Simulation summary

Compound, Symmetry, Case, Functional, Remark, Result, measured
InCoSc2, P4/mmm, -, r²SCAN, -, volume 19.1 Å³ per atom, -
Sb5Se8, F-43m, -, r2SCAN+rVV10, -, shear modulus 4 GPa; modulus of elasticity in tension 12 GPa, -
Fe4Mn3VTiSi3, P3m1, -, r²SCAN, -, density 7.19 g/cc; energy above the convex hull of competing phases 27 meV/atom; cohesion energy 4.69 eV/atom; density of states at the Fermi level 0.20 per eV per atom, -
Al2CuKTe4, C2/c, -, r²SCAN, -, calculated minimum vertical gap between the valence and conduction bands 2.12 eV, -
Sn4PdCo2, R-3m, -, GGA-PBEsol, -, density 8.97 g/cc; energy above the convex hull of competing phases 67 meV/atom; density of states at the Fermi level 0.58 per eV per atom, -
WSi4As2P4, P21/m, -, r2SCAN+rVV10, -, "thermal-conductivity-weighted median phonon mean free path at 300 K from r2SCAN BTE calculations 168.2 nm; four-phonon scattering rate of heat-carrying phonons normalized to their total rate at 300 K (Boltzmann equation, r2SCAN functional) 5.1 %", -
TiAlYSrO6(101) slab, Pc, -, r²SCAN, -, γ_surf 1.50 J/m^2, -
InKBr2, P2_1/m, -, r2SCAN+rVV10, -, density 3.15 g/cc; energy above the convex hull of competing phases 59 meV/atom; cohesion energy 2.93 eV/atom, -
KSbO5H4, P4/m, -, r²SCAN, -, conduction-band density of states effective mass 0.42 mₑ; hole density-of-states effective mass 13.34 mₑ; closest approach in energy of the next band to the lowest conduction band in the vicinity of the CBM 2.39 eV; effective electron mass mn* in the direction of lowest mass 0.42 mₑ; heaviest principal electron mass 0.44 mₑ; energy of the lowest opposite-spin conduction state above the conduction band minimum 0.00 eV, -
TaON (tantalum oxynitride), Pca2_1, -, r²SCAN, -, net magnetic moment μ 0.00 Bohr magnetons per atom, -
zinc-blende aluminum nitride, -, "temperature: 300, grain: 20", HSE, -, "κL along c at 300 K (HSE06, phonon BTE) 313.58 W m⁻¹ K⁻¹", "AlN (P63mc): thermal conductivity 250 W/(m K) (single crystal, 300 K, grown by sublimation)"
beta-indium(III) iodide, -, -, HSE, -, calculated electronic band gap 3.22 eV, "optical gap 2.71 eV (from a Tauc plot for indirect transitions, at an unstated temperature, by diffuse reflectance, on a powder)"
Al3Zr3C5, P6_3/mmc, -, r²SCAN, -, volume 12.2 Å³ per atom, -
BeNd2RaO5, I4/mcm, temperature: 300, r²SCAN, -, r2SCAN BTE lattice thermal conductivity along c at 300 K 5.51 W m⁻¹ K⁻¹, -
Cs4Na2Y2(O2)F10, Fmmm, -, r2SCAN+rVV10, -, volume 18.8 Å³ per atom, -
CaGe3Se4, R3m, -, B3LYP, -, calculated minimum vertical gap between the valence and conduction bands 2.18 eV; density 4.24 g/cc, -
Ru2TiSc(103) slab, P4/mmm, -, GGA-PBEsol, -, γ_surf 2.57 J/m^2, -
LuSc5Au6Sb8, I-4, temperature: 300, r2SCAN+rVV10, -, "maximum directional lattice thermal conductivity at 300 K from the Boltzmann transport equation with r2SCAN 1.09 W m⁻¹ K⁻¹; average lattice thermal conductivity κL at 300 K without isotope scattering (Boltzmann transport equation, r2SCAN) 1.09 W m⁻¹ K⁻¹; four-phonon scattering rate of heat-carrying phonons normalized to their total rate at 300 K (Boltzmann equation, r2SCAN functional) 9.0 %; thermal-conductivity-weighted median phonon mean free path at 300 K from r2SCAN BTE calculations 40.1 nm; r2SCAN-BTE κl ∥ a at 300 K 1.09 W m⁻¹ K⁻¹; κL along b at 300 K (r2SCAN, phonon BTE) 1.09 W m⁻¹ K⁻¹", -
MgHfAlB6, P6mm, -, r²SCAN, -, r2SCAN electron-phonon resistivity at 300 K in the lowest-resistivity direction 5.27 μΩ-cm; resistivity ratio of the least conductive to the most conductive direction at the r2SCAN level 1.95; phonon-limited resistivity at 77 K from the Ziman formula (r2SCAN) 0.30 μΩ-cm; temperature coefficient of resistivity (TCR) due to electron-phonon scattering at 300 K 0.580 % per K; Drude momentum relaxation time at T = 300 K calculated with r²SCAN 41.4 fs; r2SCAN plasma frequency 4.33 eV, -
NiHfO3, R3c, temperature: 300, Boltzmann equation in r2SCAN+U, without scattering by spins, "average lattice thermal conductivity at 300 K (r2SCAN+U) 13.6 W m⁻¹ K⁻¹; κ_lat along the lowest-conductivity axis (T = 300 K, BTE, r²SCAN+U) 12.60 W m⁻¹ K⁻¹; ratio of κph along the most conductive direction to that along the least conductive (300 K, Boltzmann equation, r²SCAN+U) 1.24", -
TiAlCsO4, Pna2_1, gap: G0W0, the Bethe-Salpeter equation (on r2SCAN's bands), -, BSE-calculated electron–hole binding energy of the lowest-lying spin-singlet exciton 2.430 eV; energy of the first bright exciton relative to the lowest singlet exciton 379 meV; offset above S1 of the lowest singlet exciton that is not optically dark 5 meV; first bright exciton's total oscillator strength 0.23 per nm³; lowest bright exciton oscillator strength for optimally polarised light 0.7 per nm³; energy of the lowest singlet exciton relative to the lowest triplet 214.1 meV, -
GaNi8Co7, I4/mmm, -, r²SCAN, -, bulk modulus B0 212 GPa, -
Al13Cu2W5, I4/m, -, r²SCAN, -, calculated electronic band gap 0.00 eV, -
Zn7MgO8, Cm, -, r²SCAN, -, maximum directional lattice thermal conductivity at 300 K from the Boltzmann transport equation with r2SCAN 28.33 W m⁻¹ K⁻¹, -